Q: What does GGA-PBEsol give for LuScCr₄Si₄ (space group P4/mmm)?
A: The volume per atom is 14.8 A^3/atom.

Q: What does HSE06+D3 give for SiN₂O₇ (space group P1̄)?
A: The volume per atom is 14.2 A^3/atom.

Task: estimate the r²SCAN result for FeVS₃ (space group R3c).
Answer: volume per atom 17.1 A^3/atom

Q: What does r2SCAN+rVV10 give for MnCr₂Te₄ (space group Fd3̄m)?
A: The volume per atom is 26.9 A^3/atom.

Task: estimate the r²SCAN result for Ba₃RuO₅ (space group C2/m).
Answer: volume per atom 16.7 A^3/atom

Task: estimate the r2SCAN+rVV10 result for Zn₃ZrS₅ (space group P31m).
Answer: volume per atom 20.5 A^3/atom

Task: estimate the r²SCAN result for Nb5O6 (space group C2/m).
Answer: volume per atom 12.4 A^3/atom

Task: estimate the r2SCAN+rVV10 result for TbInZrS5 (space group Pnma).
Answer: volume per atom 24.1 A^3/atom

Q: What does vdW-DF-cx give for BaAuBi (space group F4̄3m)?
A: The volume per atom is 32.5 A^3/atom.
As measured, BaAuBi (P63/mmc) has a volume of 31.84 Å³/atom (diffraction).

Task: estimate the r2SCAN+rVV10 result for MgSc₂TaS₆ (space group Imm2).
Answer: volume per atom 21.2 A^3/atom

Q: What does r²SCAN give for Ba₃TeS₂ (space group Pnma)?
A: The volume per atom is 36.6 A^3/atom.

Q: What does r²SCAN give for MnInAl₂ (space group P4₂/mnm)?
A: The volume per atom is 18.3 A^3/atom.